First-principles data

In experiments on NaBr (Fm-3m), the shear modulus is 11 GPa (cubic, polycrystal, 293 K), the Young's modulus is 28 GPa (cubic, 293 K, polycrystalline average calculated from single-crystal elastic data), the C11 is 41.1 GPa, the C12 is 9.7 GPa (rock-salt, single crystal, 293 K) and the C44 is 10.15 GPa (NaCl type, single crystal, 298 K, adiabatic). When B1 sodium bromide is calculated with PBEsol, the hole mass (harmonic mean over directions) is 0.951 m_e, the shear modulus (Hill average) is 12.62 GPa, the Young's modulus (Hill average) is 31.90 GPa, the elastic constant C11 is 48.30 GPa, the elastic constant C12 is 9.65 GPa and the elastic constant C44 is 9.42 GPa.

When NaTl-type InNa ((001) in-plane biaxial strain of +2.4%) is calculated with MACE-MPA-0 (machine-learned potential) (remark: without LO-TO splitting), the highest zone-center phonon is 158 cm-1.

When tetragonal Al$_2$RuNi [P4/mmm, No. 123] is calculated with LDA, the formation energy is -0.73 eV/atom.

Measurements on LiBaF3 (Pm-3m) find a band gap of 9.8 eV. When LiBaF3 [Pm-3m] is calculated with HSE06@PBE, the calculated band gap is 8.90 eV.

When trigonal AlGa$_2$P$_2$As [P3m1, No. 156] is calculated with PBEsol, the lattice constant a is 3.900 Å, the lattice constant c is 9.560 Å, the density is 4.000 g/cm³ and the mean distance to the nearest neighbour is 2.371 Å.

When rock salt scandium antimonide is calculated with r²SCAN, the resistivity at 300 K is 16.6 μΩ cm.

We ran revPBE on MgPbSe2 [P4/mmm] and found that its density of states within about 0.4 eV of the Fermi level is 0.047 states/eV per atom.

We ran SevenNet-0 (machine-learned potential) on tetragonal GaInN$_2$ [P$\bar{4}$m2, No. 115] (+2.4% uniaxial strain parallel to [001]) and found that its energy relative to the unstrained cell is 3.000 meV/atom and its uniaxial stress, positive in tension is 2.988 GPa.

In experiments on Na2O (Fm-3m) at ambient pressure, the volume is 14.25 Å³/atom (diffraction). When cubic disodium oxide [Fm$\bar{3}$m, No. 225] (under 5 GPa) is calculated with PBEsol, the volume is 13.0 Å³/atom.

We ran PET-OMat-S (machine-learned potential) on β1-AlCu$_3$ (+2.4% biaxial strain parallel to (001), zero out-of-plane strain) and found that its lowest optical phonon at the zone centre (negative if imaginary) is 135.4 cm⁻¹.

In the lab, unstrained SiC (F-43m) shows a volume of 10.35 Å³/atom (diffraction). When 3C-silicon carbide [F$\bar{4}$3m, No. 216] ((110) in-plane biaxial strain of +3%) is calculated with RPBE, the volume is 11.2 Å³/atom.

When vacancy-ordered double perovskite cesium hexachloroplumbate(IV) is calculated with PBEsol (remark: without LO-TO splitting), the highest zone-center phonon is 263 cm-1.

Measurements on GeO2 (P42/mnm) find a band gap of 4.68 eV (rutile). We ran PBEsol on rutile germania [P4$_2$/mnm, No. 136] and found that its calculated band gap is 1.56 eV.

When hexagonal AlMoNbC [P$\bar{6}$m2, No. 187] is calculated with PBEsol, the formation energy is -0.41 eV/atom.

We ran PBEsol on CdZnS2 [P-4m2] and found that its elastic constant C13 is 59.94 GPa, its elastic constant C33 is 91.38 GPa, its elastic constant C44 is 33.99 GPa, its Poisson's ratio (Hill average) is 0.343, its longitudinal speed of sound in a polycrystal is 4.702 km/s and its transverse speed of sound in a polycrystal is 2.299 km/s.

When cubic BAs [F-43m] is calculated with PBE+D4, the hole mass (harmonic mean over directions) is 0.236 m_e.